According to r2SCAN+U, NiInGaO$_4$ [P4$_1$22] has a maximum magnetic moment on an individual atom of 1.70 μ_B, a magnetization of 0.00 T and an energy advantage of parallel spin alignment over the best alternative arrangement of -2.9 meV per magnetic atom.
According to r2SCAN+U, Cu$_4$Fe$_2$O$_5$ [Pc] has a maximum magnetic moment on an individual atom of 3.67 μ_B, a magnetization of 0.00 T and an energy advantage of parallel spin alignment over the best alternative arrangement of -164 meV per magnetic atom.
According to r2SCAN+U, Na$_8$ZnMn$_2$O$_3$F$_8$ [Cm] has a maximum magnetic moment on an individual atom of 4.24 μ_B, a magnetization of 0.00 T and an energy advantage of parallel spin alignment over the best alternative arrangement of -47 meV per magnetic atom.
At the r2SCAN+rVV10 level, MnTe2 [P-3m1] shows a maximum magnetic moment on an individual atom of 3.68 μ_B, a magnetization of 0.46 T, a Fermi-level spin polarization magnitude of 68 % and an energy advantage of parallel spin alignment over the best alternative arrangement of 72 meV per magnetic atom. In experiments on MnTe2 (Pa-3), the ordered moment is 4.28 μB (for Mn, 4 K, neutron diffraction).
At the r2SCAN level, Ti$_3$MnFe$_2$C [Fd$\bar{3}$m] shows a maximum magnetic moment on an individual atom of 2.41 μ_B, a magnetization of 0.53 T, a Fermi-level spin polarization magnitude of 20 % and an energy advantage of parallel spin alignment over the best alternative arrangement of 72 meV per magnetic atom.
At the r2SCAN level, Zr$_4$Mn$_7$Be [P$\bar{3}$m1] (remark: the magnetic order is undecided) shows a maximum magnetic moment on an individual atom of 3.34 μ_B, a magnetization of 0.14 T, a Fermi-level spin polarization magnitude of 6 % and an energy advantage of parallel spin alignment over the best alternative arrangement of -61 meV per magnetic atom.
At the r2SCAN level, Fe$_8$Rh$_7$Ag [Pm$\bar{3}$m] shows a maximum magnetic moment on an individual atom of 3.39 μ_B, a magnetization of 1.80 T, a Fermi-level spin polarization magnitude of 78 % and an energy advantage of parallel spin alignment over the best alternative arrangement of 64 meV per magnetic atom.
At the r2SCAN level, Cu$_3$IrO$_5$ [P2/m] shows a maximum magnetic moment on an individual atom of 0.57 μ_B, a magnetization of 0.00 T, a Fermi-level spin polarization magnitude of 0.00 % and an energy advantage of parallel spin alignment over the best alternative arrangement of -53 meV per magnetic atom.
At the HSE06 level, LuIrO4 [P21/c] shows a maximum magnetic moment on an individual atom of 0.80 μ_B, a magnetization of 0.00 T and an energy advantage of parallel spin alignment over the best alternative arrangement of -31 meV per magnetic atom.
According to r2SCAN+rVV10, Cr$_4$Sb$_2$P$_3$ [Pm] (remark: the magnetic order is undecided) has a maximum magnetic moment on an individual atom of 2.92 μ_B, a magnetization of 0.11 T, a Fermi-level spin polarization magnitude of 2 % and an energy advantage of parallel spin alignment over the best alternative arrangement of -77 meV per magnetic atom.
At the r2SCAN+U level, Zn$_7$Fe$_{22}$O$_{40}$ [Cm] shows a maximum magnetic moment on an individual atom of 4.00 μ_B, a magnetization of 1.24 T and an energy advantage of parallel spin alignment over the best alternative arrangement of -91 meV per magnetic atom.
According to r2SCAN, Sr$_2$Cu$_2$IrO$_5$ [Pnnm] has a maximum magnetic moment on an individual atom of 0.67 μ_B, a magnetization of 0.00 T, a Fermi-level spin polarization magnitude of 0.00 % and an energy advantage of parallel spin alignment over the best alternative arrangement of -20 meV per magnetic atom.
At the r2SCAN level, FePdGa$_3$ [P3m1] shows a maximum magnetic moment on an individual atom of 2.37 μ_B, a magnetization of 0.00 T, a Fermi-level spin polarization magnitude of 0.00 % and an energy advantage of parallel spin alignment over the best alternative arrangement of -16 meV per magnetic atom.
According to r2SCAN, YRuVO$_6$ [P2$_1$/c] has a maximum magnetic moment on an individual atom of 0.95 μ_B and a magnetization of 0.00 T.
At the r2SCAN+U+rVV10 level, CoSbF$_6$ [P$\bar{1}$] (remark: the magnetic order is undecided) shows a maximum magnetic moment on an individual atom of 2.64 μ_B, a magnetization of 0.08 T and an energy advantage of parallel spin alignment over the best alternative arrangement of -10 meV per magnetic atom.
At the r2SCAN+rVV10 level, Mn$_2$Au$_3$Sb$_3$ [Imm2] shows a maximum magnetic moment on an individual atom of 4.23 μ_B, a magnetization of 0.53 T, a Fermi-level spin polarization magnitude of 36 % and an energy advantage of parallel spin alignment over the best alternative arrangement of 59 meV per magnetic atom.